Simulation summary

| formula | symmetry | case | lab value | theory | remark | mean atomic volume [Å3/atom] |
|---|---|---|---|---|---|---|
| zinc blende indium phosphide | F4̄3m, no. 216 | ε_[110] = -0.75%, uniaxial | unstrained InP (F-43m): volume = 25.27 Å³/atom (diffraction) | optB88-vdW | - | 27 |
| fcc Ca | Fm-3m | at 2 GPa | Ca (Fm-3m) at ambient pressure: volume = 43.34 Å³/atom (diffraction) | vdW-DF-cx | - | 37 |
| ordered Mg₀.₅Zn₀.₅Te | R3m, no. 160 | - | - | GGA-PBEsol | - | 31 |
| ordered Pb₃Hg₀.₅Zn₀.₅Se₄ | P2/m, no. 10 | under biaxial strain of -2.4% in the (001) plane | - | GFN1-xTB (tight binding) | doubtful: it relaxed to a cell whose proportions differ from the given one's by over 8% | 25 |
| lead iron tin oxide (PbFe₂SnO₆) | R3, no. 146 | - | - | GGA-PBEsol | - | 12 |
| ordered Sr₀.₅Ca₀.₅Zr₀.₅Ti₀.₅O₃ | P4̄2c, no. 112 | - | - | DFT-LDA | - | 12 |
| iron orthosilicate spinel | - | - | volume = 9.98 Å³/atom (293 K, diffraction) | GGA-PBE | - | 10 |
| ordered Si₂.₅Ge₁.₅C | I4̄m2, no. 119 | under biaxial strain of +2% in the (001) plane | - | GGA-PBE | - | 17 |
| Sn₃S₄Se₂ | P3̄m1, no. 164 | under biaxial strain of -0.75% in the (0001) plane | - | PBE+D3(BJ) | - | 23 |
| 3R-tungsten disulfide | R3m, no. 160 | - | volume = 17.74 Å³/atom (diffraction) | GFN1-xTB (tight binding) | doubtful: it relaxed to a cell whose proportions differ from the given one's by over 8% | 17 |
| Sn₃P₂S₃ | P6̄2m, no. 189 | - | - | PET-OMat-S (machine-learned potential) | - | 22 |
| indium gallium oxide (InGaO₃) | R3c, no. 161 | - | InGaO3 (P63/mmc): volume = 11.42 Å³/atom (diffraction) | DFT-LDA | - | 11 |
| hafnium tin oxide (HfSn₃O₈) | Cmmm, no. 65 | - | - | GGA-PBEsol | - | 12 |
| cubic titanium dioxide | Fm3̄m, no. 225 | - | TiO2 (P42/mnm): volume = 10.38 Å³/atom (diffraction) | r2SCAN+SOC | - | 9 |
| NaBiF2Br2 | P4mm | +2% biaxial strain in the (001) plane | - | SevenNet-l3i5 (machine-learned potential) | - | 20 |
| tetragonal SrC2 | I4/mmm | - | volume = 19.09 Å³/atom (diffraction) | PET-OMAD-S (machine-learned potential) | - | 18 |